L21 AlMnAu2(110) surface, terminated by AlMnAu2 over AlMnAu2 by r2SCAN => work function 4.54 eV
La6SiP2Se3(100) surface (space group C2/m, No. 12), terminated by La2PSe over La2SiSe by r2SCAN+rVV10 => outer atoms move out from slab middle (La) -0.11 Å, outer atoms move out from slab middle (Se) 0.09 Å, outer atoms move out from slab middle (P) -0.03 Å
scandium(III) selenide(10-1) surface (space group C2/c, No. 15), terminated by Sc2Se3 over Sc2Se3 by r2SCAN => filled surface states above valence top 0.11 eV, tensile surface stress averaged over directions 1.4 N/m
Hf2PS2 (space group R-3m) by r2SCAN+rVV10 => layer strain when freed 0.0 %, layer spacing in the crystal 8.91 Å, shortest contact between layers 3.63 Å
MnMg2Te3(010) surface (space group Cc, No. 9), terminated by MgMnTe2 over Mg2Te2, from the bulk band edges by r2SCAN+rVV10 => electron affinity 3.42 eV
In2Sc4O9 (space group P-3c1, No. 165), F at the O position, Wyckoff 6f, x = 0.31, y = 0, z = 0.25, most favourable chemical potentials for this defect by r2SCAN with HSE06 band edges => formation energy with Fermi level at valence band top (charge +1) -2.83 eV, formation energy with Fermi level at valence band top (charge -1) 6.88 eV
gallium nitride, C at the Ga position complexed with a Ga monovacancy by HSE06 => transition level above valence band (-1/-2) 1.97 eV, transition level below conduction band (-1/-2) 1.22 eV
CaZn(CO3)2 (space group R-3), interstitial Zn by r2SCAN with HSE06 band edges (remark: further charges may be stable) => unpaired electrons (charge +2) 0.00, unpaired electrons (charge +1) 1, unpaired electrons (charge 0) 0.00
AsTeS3 (space group P21/c), (021) surface, ending in S over S and As2S by r2SCAN+rVV10 => work function 5.36 eV
Cs2MoS4 (space group Pnma), (001) surface, ending in Cs over 2 S, from the bulk band edges by HSE06 => electron affinity 2.97 eV
vanadium monosulfide (space group Cmcm, No. 63) by r2SCAN => volume 15.7 Å³/atom; vs lab value: VS (P63/mmc): volume 14.21 Å³/atom (diffraction)
pyrite-type silicon diarsenide(201) surface (space group Pa-3, No. 205), terminated by As over As and 2 Si by r2SCAN => surface energy 0.62 J/m2
ZnSc3O(100) surface (space group Pm-3m, No. 221), terminated by Sc2O over ScZn by r2SCAN => work function 3.27 eV
CuB4O7 (space group Cmcm), (110) surface, ending in BO over 3 O by r2SCAN => surface energy 0.40 J/m2
IrCo3Th8Se4 (space group R-3m, No. 166) by r2SCAN+rVV10 => volume 25.6 Å³/atom
ordered zinc-blende SiGe (space group F-43m, No. 216), S_i migration, net charge 0 by r2SCAN (remark: The program warned of excitonic_instability at the lowest form or on the highest hop, so an electronic state may not be the lowest; At the highest saddle the closed shell isn't the lowest electronic state) => migration barrier (in all three dimensions) 1.61 eV
gallogermanate bromide sodalite (Ga3Na4Ge3O12Br), (211) surface plane, terminated by O (out of NaGaGeO2) over a half-occupied layer of Na, a half-occupied layer of O and GaGe, from the bulk band edges by r2SCAN => electron affinity 3.75 eV
CoHf4P(100) surface (space group P4/mcc, No. 124), terminated by P over Hf by r2SCAN => work function 4.57 eV
PbCsAsO4 (space group P2_1/m, No. 11), interstitial H, at the defect's most favorable μ limit by r2SCAN with HSE06 band edges (remark: further charges may be stable) => formation energy with Fermi level at valence band top (charge +1) -1.51 eV, formation energy with Fermi level at valence band top (charge 0) 2.27 eV, formation energy with Fermi level at valence band top (charge -1) 4.92 eV
Ru0.733Sc0.267Al (space group Pm-3m, No. 221), substitutionally disordered alloy by r2SCAN => mean nearest neighbour distances (Ru–Al) 2.63 Å, mean nearest neighbour distances (Sc–Al) 2.81 Å
ZnCaBa (space group P4/nmm, No. 129) by r2SCAN+rVV10 => magnetisation 0.008 T, spin polarisation at Fermi level -8 %
RbSn2(PO4)3 (space group R-3), interstitial Sn by DD-RSH-CAM (remark: further charges may be stable) => transition level above valence band (+4/+2) 2.53 eV, transition level below conduction band (+4/+2) 5.79 eV, transition level above valence band (+2/0) 5.45 eV, transition level below conduction band (+2/0) 2.87 eV
SnZn2GeN4(110) surface (space group I-4, No. 82), terminated by N over ZnSn, from the bulk band edges by HSE06 => electron affinity 4.15 eV
MnGa2Se4 (space group P-42m), (001) surface, ending in half a plane of Mn over 2 Se by r2SCAN+rVV10 => surface energy 0.54 J/m2